Ga2S2Te2Zn (P1, no. 1), neutral zinc vacancy defect, supercell size: 35 atoms / DFT-PBEsol / calculated widest gap near the Fermi level: 0.738 eV / calculated gap between filled and empty levels: 0.555 eV
M'-yttrium tantalate (P2/c, no. 13), cadmium substitutional on yttrium, on 1 of 4 sublattice sites / hybrid DFT (HSE06) / calculated widest gap near the Fermi level: 4.954 eV / calculated gap between filled and empty levels: 0.000 eV / net spin moment of the cell: 1 μB / largest spin moment on one atom: 0.182 μB [observed: undoped YTaO4 (P2/c): band gap = 5.1 eV (powder, absorption edge and luminescence excitation)]
Al4Ga2N3P3 (P3m1, no. 156), neutral gallium vacancy defect (3-fold site), supercell size: 48 atoms / N12-SX (remark: doubtful: the moment doesn't fit the electron count, so bands are partly filled on this k-mesh) / calculated widest gap near the Fermi level: 0.246 eV / calculated gap between filled and empty levels: 0.000 eV / net spin moment of the cell: 1.999 μB / largest spin moment on one atom: 0.493 μB
ordered Sn0.5Ge0.0625Si0.4375 (P-4, no. 81), indium substitutional on tin (site 2 of 4), on 1 of 16 sublattice sites / hybrid DFT (HSE06) / calculated widest gap near the Fermi level: 0.293 eV / calculated gap between filled and empty levels: 0.000 eV
zirconium monosulfide (ZrS) (I41md, no. 109) / hybrid DFT (HSE06) / calculated widest gap near the Fermi level: 0.353 eV / calculated gap between filled and empty levels: 0.353 eV [observed: ZrS (NaCl type, Fm-3m): band gap = 0 eV (a metal, no gap)]
AgO2Pt (C2/m, no. 12) / HISS / calculated widest gap near the Fermi level: 2.034 eV / calculated gap between filled and empty levels: 2.034 eV
GeSSe, arsenic substitutional on selenium in a sheet, x_As = 5.56% / DFT (r2SCAN) / calculated widest gap near the Fermi level: 0.806 eV / calculated gap between filled and empty levels: 0.000 eV
CuLi5O4 (C2/m, no. 12), silver substitutional on copper, on 1 of 7 sublattice sites / hybrid DFT (HSE06) / calculated widest gap near the Fermi level: 2.765 eV / calculated gap between filled and empty levels: 2.765 eV
GaN6Sc5 (Pmmm, no. 47) / hybrid DFT (HSE06) / calculated widest gap near the Fermi level: 1.348 eV / calculated gap between filled and empty levels: 1.348 eV
HfO7Si2V (C2, no. 5), neutral oxygen vacancy defect (site 2 of 4), supercell size: 33 atoms / B1WC / calculated widest gap near the Fermi level: 2.750 eV / calculated gap between filled and empty levels: 2.750 eV / net spin moment of the cell: 9 μB / largest spin moment on one atom: 2.651 μB
Br2PdSe6 (P-1, no. 2), tellurium substitutional on bromine, on 1 of 6 sublattice sites / r2SCAN+D3(BJ) / calculated widest gap near the Fermi level: 0.502 eV / calculated gap between filled and empty levels: 0.137 eV
O3Sn2Zn (Pmn21, no. 31), neutral oxygen vacancy defect (next to 2 Sn and 1 Zn), supercell size: 24 atoms / PBE0 / calculated widest gap near the Fermi level: 2.013 eV / calculated gap between filled and empty levels: 2.013 eV